compound	symmetry	system	measured	method	remark	V/N [Å³ per atom]
Ta5Ir4Pd	P4/mmm	-	-	r²SCAN	-	16.0
Zn2GaAl3O8	Cm	-	-	r²SCAN	-	9.9
Zn4TeSSe2	Pm	Pm ordering, 46% unlike pairs	-	Stillinger-Weber (force field)	-	23.6
Mg2AgAlS4	Fmm2	-	-	HSE06	-	22.0
Tl2Cu2ZrSe4	C2/m	-	-	SevenNet-0 (machine-learned potential)	-	24.2
BaAu2P4	Fddd	at p = 4 GPa	BaAu2P4 (Fddd) at ambient pressure: volume = 22.54 Å³/atom (293 K, diffraction)	r²SCAN	-	21.5
Bi7O5F11	C2	-	volume = 14.85 Å³/atom (293 K, diffraction)	SevenNet-l3i5 (machine-learned potential)	-	15.4
Zr3NbMg2C2	P-3m1	P3m1 ordering, 0% unlike pairs	-	MACE-MPA-0 (machine-learned potential)	-	18.2
CoI3	C2/m	-1.6% strain applied along the [010] axis	-	rev-vdW-DF2	-	30.2
W5Ta	P4/mmm	-	-	PET-OMAD-S (machine-learned potential)	-	16.0
α-SrSiO3	C2/c	-	volume = 14.87 Å³/atom (293 K, diffraction)	MACE-MPA-0 (machine-learned potential)	-	15.5
InSbF6	C2/m	+3% strain applied along the [100] axis	-	PBEsol	-	18.4
YWAs3	P2_1/m	(001) plane strained biaxially by -1%	-	r²SCAN	-	29.8
Sr5Bi2OS	P4/mmm	-	-	HSE06	-	31.6
La6In2N	Fm-3m	-	-	vdW-DF-cx	-	28.7
Ru3Co	Imm2	-	-	r²SCAN	-	12.9
Ba3Bi2O7	I4/mmm	-	-	MACE-MPA-0 (machine-learned potential)	-	18.4
rock salt YSe	Fm-3m	at p = 4.5 GPa	YSe (Fm-3m) at ambient pressure: volume = 23.19 Å³/atom (diffraction)	r²SCAN	-	22.8
Pb3Si13	R3m	at p = 6 GPa	-	CHGNet 0.3.0 (machine-learned potential)	-	21.5
beta-V2O5	-	(001) plane strained biaxially by +1%	unstrained V2O5 (Pmmn): volume = 12.80 Å³/atom (292 K, diffraction)	r2SCAN+D3(BJ)	-	11.3
C10H6O6	C2/c	-	volume = 10.47 Å³/atom (296 K, diffraction)	rVV10	doubtful: two programs disagree under rVV10	9.9
Nb5Se4	I4/m	(110) plane strained biaxially by +3%	-	r²SCAN	-	19.7
NpP	Fm-3m	-	-	r²SCAN	-	23.0
Ga6AlN2As5	Cm	-	-	PBEsol	-	18.8